DFT-r2SCAN predicts that alpha-MoO3 (Pnma, #62) (remark: the highest of several in any direction) has a LO phonon at Γ of 1061 cm⁻¹.
DFT-PBE gives rhombohedral KIO3 (R3m) a formation energy of -0.92 eV per atom. Experiment gives KIO3 (P1) a formation enthalpy of -121.69 kcal/mol, or -1.0554 eV/atom (298 K).
LAK gives Mg2Si (Fm-3m, #225) (remark: without LO-TO splitting) a highest zone-center phonon frequency of 294 cm⁻¹. In experiments on it, the highest zone-centre phonon is 266.9 cm⁻¹ (300 K, infrared-active TO mode).
PBE+D3 predicts that Yb2CdS4 (Fd-3m, #227) has a spin moment of Yb of 0.48 μB.
HSE06, corrected for spin-orbit coupling gives Cs2W3O9(TeO3) (P63) a theoretical least direct gap of 3.91 eV.
BEEF-vdW predicts that marcasite-type OsAs2 has a formation energy of -0.13 eV per atom.
HSE06+D3 predicts that Cs2SnI6 (Fm-3m, #225) has a volume of 41.9 Å³ per atom. As measured, Cs2SnI6 (Fm-3m) has a volume of 43.67 Å³/atom (293 K, diffraction).
optB86b-vdW gives CaSnO3 (Pnma) an elastic constant C33 of 241 GPa, an elastic constant C44 of 71.3 GPa and an elastic constant C66 of 90.7 GPa.